{"formula": "ScAsO4", "sg": "P2/c", "xc": "DFT (r2SCAN)", "remark": "without LO-TO splitting", "highest zone-center phonon [cm⁻¹]": 809}
{"formula": "Nb-Ni compound Nb5Ni", "sg": "Cmmm", "case": "-1% biaxial strain in the (001) plane", "xc": "DFT (PBEsol)", "remark": "without LO-TO splitting", "highest zone-center phonon [cm⁻¹]": 255}
{"formula": "WPt2", "sg": "Immm", "case": "at 12 GPa", "xc": "DFT (r2SCAN)", "remark": "without LO-TO splitting", "highest zone-center phonon [cm⁻¹]": 202}
{"formula": "Ca4Nb2Se9 (calcium niobium selenide)", "sg": "P63/m", "xc": "MACE-MPA-0 (machine-learned potential)", "remark": "without LO-TO splitting", "highest zone-center phonon [cm⁻¹]": 251}
{"formula": "Pb2CuZnO4 (lead copper zinc oxide)", "sg": "P4/mmm", "xc": "DFT (PBEsol)", "remark": "without LO-TO splitting", "highest zone-center phonon [cm⁻¹]": 742}
{"formula": "AgCuIn2Se4", "sg": "I-4", "case": "at 4 GPa", "xc": "DFT (r2SCAN)", "remark": "without LO-TO splitting", "highest zone-center phonon [cm⁻¹]": 232}
{"formula": "ordered In0.5Ga0.25Al0.25As0.75P0.25", "sg": "Cm", "case": "-2% biaxial strain in the (001) plane", "xc": "DFT (PBEsol)", "remark": "without LO-TO splitting", "highest zone-center phonon [cm⁻¹]": 362}
{"formula": "Ge8SiC", "sg": "Imm2", "case": "-1.2% biaxial strain in the (001) plane", "xc": "PET-OMAD-S (machine-learned potential)", "remark": "without LO-TO splitting", "highest zone-center phonon [cm⁻¹]": 512}
{"formula": "KNaTiF6", "sg": "P312", "xc": "DFT (r2SCAN)", "remark": "without LO-TO splitting", "highest zone-center phonon [cm⁻¹]": 596}
{"formula": "ZnS", "sg": "I4/m", "xc": "DFT (r2SCAN)", "remark": "without LO-TO splitting", "highest zone-center phonon [cm⁻¹]": 387, "expt.": "ZnS (F-43m): highest zone-centre phonon = 277 cm⁻¹ (Raman scattering at room temperature)"}
{"formula": "Hf-Cd compound Hf5Cd", "sg": "P4/mmm", "xc": "hybrid DFT (HSE06)", "remark": "without LO-TO splitting", "highest zone-center phonon [cm⁻¹]": 141}
{"formula": "B2 NiMn", "case": "-1.6% uniaxial strain along [110]", "xc": "DFT (r2SCAN)", "remark": "without LO-TO splitting", "highest zone-center phonon [cm⁻¹]": 266}